Computed values

| formula | symmetry | case | theory | remark | result | measured |
|---|---|---|---|---|---|---|
| ordered Zr₀.₅Ti₀.₅VO₄ | C222, #21 | under uniaxial strain of -1.5% in the [100] direction, other dimensions fixed | DFT-r2SCAN | - | near-Fermi-level density of states (DOS, window half-width ≈ 0.4 eV) 0.395 states/eV per atom; spin polarization around the Fermi energy 99.33 %; maximum spin magnetic moment on a single atom 1.040 μ_B | - |
| Al₂Te₃ (aluminum telluride) | R3, #146 | +1.5% [11̄00]/[0001] shear strain | DFT (LDA) | - | theoretical Eg^dir 0.711 eV | unstrained Al2Te3 (hexagonal, P63mc): band gap 2.2 eV |
| Hg₆SSe₅ | R3, #146 | - | optB88-vdW | - | ΔHf -0.30 eV/atom | - |
| ferroelectric LiTaO3 | R3c | - | DFT-r2SCAN | - | ΔHf -2.95 eV/atom | formation enthalpy -1416 kJ/mol (rhombohedral, powder, 298 K, oxide melt solution calorimetry with thermochemical cycle) |
| Pb₂FeH₆ | Fm3̄m, #225 | - | MACE-MPA-0 (machine-learned potential) | - | ΔHf 0.15 eV/atom | - |
| GaAl3As4 | Amm2 | -1.2% biaxial strain in the (100) plane | DFT-PBEsol | without LO-TO splitting | highest-frequency Γ mode without LO–TO splitting 381 cm⁻¹ | - |
| ordered Ti₀.₅Zr₀.₅SSe | - | two-dimensional crystal | DFT-r2SCAN | - | theoretical Eg^dir 0.322 eV | - |
| LiAlSn₂O₆ | R3, #146 | - | DFT-PBEsol | - | ΔHf -2.11 eV/atom | - |
| In₃AsSb₂ | I4̄m2, #119 | - | optB88-vdW | doubtful: it includes the strain energy of another functional's geometry | ΔHf -0.11 eV/atom | - |
| CuBiCl4 | - | sheet | DFT-PBEsol | - | average nearest-neighbor distance ⟨dNN⟩ 2.589 Å; thickness d from the bottommost to the topmost atom 3.374 Å; length of lattice vector a 3.767 Å; cell length b 6.725 Å; average of the 6 shortest interatomic distances from the Cu site 2.606 Å | - |
| MgGeN₂ (magnesium germanium nitride) | P3m1, #156 | - | RPBE | - | B0 110 GPa | - |
| ordered Ba₀.₅Ca₀.₅VO₃ | P6̄m2, #187 | - | optB88-vdW | - | total magnetic moment per atom 0.05 Bohr magnetons per atom | - |
| In₂PbP₂ | Cmcm, #63 | under uniaxial strain of +1.6% in the [100] direction | revTPSS | doubtful: the k-mesh, or the interpolation on it, may be too coarse | near-Fermi-level density of states (DOS, window half-width ≈ 0.2 eV) 0.307 states/eV per atom | - |
| ScIn2BN4 | P3m1 | - | DFT-PBE | - | CBM effective mass 0.20 m0 | - |
| Si2CGe | Pm | -2.25% biaxial strain in the (001) plane | DFT-PBE | - | cell volume per atom 14.7 Å³/atom | - |
| ordered Zr₀.₅Ti₀.₅Si₂ | F222, #22 | under biaxial strain of +0.8% in the (010) plane | PET-OMat-S (machine-learned potential) | - | cell volume per atom 15.7 Å³/atom | - |